Formula & Symmetry & Functional & Formation energy from the elements [eV/atom] & experimental value \\
\hline
Mg₂CdTeSe₂ & Cmc2₁ & r2SCAN & -1.13 & - \\
Ba₂TmGaSe₅ & Cmc2₁ & r²SCAN+rVV10 & -1.93 & - \\
Mn₁₆PtCr₇O₃₂ & P-1 & HSE06 & -2.03 & - \\
Sr₂FeAlO₆ & Fm-3m & r2SCAN & -2.61 & - \\
LaCoRuGe₂ & I-4m2 & r2SCAN & -0.61 & - \\
TaNbN & P4/nmm & r2SCAN & -0.82 & - \\
AgZn₂InPo₄ & I-42m & HSE06 & -0.32 & - \\
Ca₇BeMo₈O₃₂ & P1 & r2SCAN & -2.67 & - \\
3R-MoSe2 & R3m & rev-vdW-DF2 & -0.68 & MoSe2 (P63/mmc): formation enthalpy -234.2 kJ/mol (powder, 298.15 K, fluorine-combustion calorimetry) \\
Ta₃N & R-3m & r2SCAN & -0.66 & - \\
ZrCu & Cm & r2SCAN & -0.14 & - \\
Ag8Al7TaO16 & P-3m1 & r2SCAN & -2.08 & - \\
ThSbTe & P4/nmm & r²SCAN+rVV10 & -1.23 & - \\
Sc3Ni2Al4 & P-6 & r2SCAN & -0.63 & - \\
AgBSe₂ & I-42d & r2SCAN & -0.13 & - \\
CaSnSe₂ & I4₁/amd & r²SCAN+rVV10 & -1.37 & - \\
Sc₂GaVO₆ & Ibca & r²SCAN+U & -3.11 & - \\
Zr4BN & P2/m & r2SCAN & -0.87 & - \\
Nb₁₅PbB₁₆ & Cmm2 & r2SCAN & -0.66 & - \\
Mg₂Te₃O₈ & C2/c & HSE06+D3 & -1.66 & - \\
Rb₂CeTe₃O₁₂ & R-3m & r2SCAN & -1.72 & - \\
Sr3In4Pb & Cmcm & r²SCAN+rVV10 & -0.64 & - \\
Pt₈Ga₇Sn₈Te & F-43m & r2SCAN & -0.49 & - \\
FePO4 & Cmcm & HSE06 & -2.11 & FePO4 (heterosite, Pnma): formation enthalpy -299.6 kcal/mol, or -2.165 eV/atom \\